First-principles data

compound	space group	system	theory	remark	result	experimental value
Al1 Cu4 Si1	P-6m2	-	PBE	-	DOS within ~0.2 eV of E_F 0.282 states/eV per atom	-
Al3 Ga1 N4	P-43m	at 4 GPa	CHGNet 0.3.0 (machine-learned potential)	-	lowest Γ-point phonon frequency excluding acoustic modes (imaginary reported as negative) 213.7 cm-1	-
Pd1 Sb2 Sn1	R3m	+1.5% shear strain between [11-20] and [1-100]	PBE	-	calculated electronic band gap 0.00 eV	-
InGa2P3	I-4m2	-3.6% uniaxial strain along [100]	MACE-MPA-0 (machine-learned potential)	-	ΔE vs. the undeformed cell 10.04 meV atom⁻¹; axial stress under uniaxial loading (tensile positive) -3.932 GPa	-
bismuth triselenide (Bi2Se3)	Pnma	-0.8% biaxial strain in the (010) plane	MACE-MPA-0+D3(BJ) (machine-learned potential)	-	ΔE vs. the undeformed cell 0.660 meV atom⁻¹; mean in-plane stress (negative in compression) -0.479 GPa	-
Ba2 O6 Ru1 Ti1	Fm-3m	-	PBEsol	-	heat of formation -2.57 eV per atom	-
Na1 S1 Sb1 Se1	R3m	-	PBE	-	heat of formation -0.64 eV per atom	-
Al2 Ga1 In4 P7	R3m	-	SCAN	doubtful: the cell isn't fully relaxed	directional harmonic mean hole mass ⟨1/m_h*⟩⁻¹ 0.258 m₀	-
zinc-blende AlAs	F-43m	-	PBE+D3	without LO-TO splitting	top zone-centre optical mode 353 cm-1	highest zone-centre phonon = 363 cm⁻¹ (zinc blende, Raman)
rock-salt hafnium mononitride	-	-	RPBE+SOC	-	heat of formation -1.46 eV per atom	formation enthalpy = -373.6 kJ/mol, or -1.936 eV/atom (298.15 K)
IrCu7	P4/mmm	-	PBE	-	DOS within ~0.2 eV of E_F 0.442 states/eV per atom	-
In1 O3 Sc1	R-3c	-	WC	-	heat of formation -2.57 eV per atom	-
Fe1 Ge4 Pr1	Pmma	-	PBE	-	length of lattice vector a 7.481 angstrom; b lattice parameter 3.975 angstrom; c lattice constant 7.580 angstrom	-
C1 Ge1 Si6	Cm	-1.2% biaxial strain in the (100) plane	PET-MAD-S 1.6 (machine-learned potential)	-	ΔE vs. the undeformed cell 3.424 meV atom⁻¹; mean in-plane stress (negative in compression) -2.556 GPa	-
PtTe2	P-3m1	-	rev-vdW-DF2	-	density 9.934 g cm⁻³; mean nearest-neighbour (NN) spacing 2.721 angstrom; length of lattice vector a 4.071 angstrom; c lattice constant 5.244 angstrom; avg. NN distance at the Pt site (6 neighbors) 2.721 angstrom	density = 10.16 g/cm³ (moncheite), a = 4.01, c = 5.2 Å (CdI2 type (C6))
Ge1 Ir1 Ru1 Si1	P4mm	+1% biaxial strain in the (001) plane, other dimensions held	PBEsol	-	DOS within ~0.2 eV of E_F 0.519 states/eV per atom; mean Fermi velocity ⟨v_F⟩ 4.564 10⁵ m/s; ΔE vs. the undeformed cell 4.319 meV atom⁻¹; mean in-plane stress (negative in compression) 5.031 GPa	-
TaSbO5	Pm	+1.6% biaxial strain in the (100) plane, other dimensions held	SevenNet-0 (machine-learned potential)	doubtful	ΔE vs. the undeformed cell 10.31 meV atom⁻¹; mean in-plane stress (negative in compression) 7.041 GPa	-
Ga1 O3 Sc1	R32	+2.4% biaxial strain in the (0001) plane	r²SCAN	-	ΔE vs. the undeformed cell 15.00 meV atom⁻¹; mean in-plane stress (negative in compression) 9.187 GPa	-
MgGeN2	R3m	-	PET-OMAD-S (machine-learned potential)	without LO-TO splitting	top zone-centre optical mode 811 cm-1	-
B2 WMo	Pm-3m	+0.75% biaxial strain in the (001) plane	r²SCAN	-	DOS within ~0.2 eV of E_F 0.474 states/eV per atom; ΔE vs. the undeformed cell 3.120 meV atom⁻¹; mean in-plane stress (negative in compression) 4.298 GPa	-
Hf1 O6 Sn1 Sr2	Fm-3m	at 2 GPa	r²SCAN	-	calculated lowest direct band-gap energy E_dir 4.979 eV	-
LiTaO3	Cmcm	-	PBEsol	-	lowest Γ-point phonon frequency excluding acoustic modes (imaginary reported as negative) 66.18 cm-1; relative permittivity ε_r (electronic contribution, averaged over directions) 3.263	LiTaO3 (R3c): electronic permittivity = 4.5 (single crystal, in the basal plane, 300 K, infrared reflectivity fit)
PbSrRu2O6	Fm-3m	-	SCAN	-	net magnetization 0.40 μ_B/atom	-
CsK2Mn2O4	Fddd	-	PBE+U	-	V/N 18.4 A^3/atom	-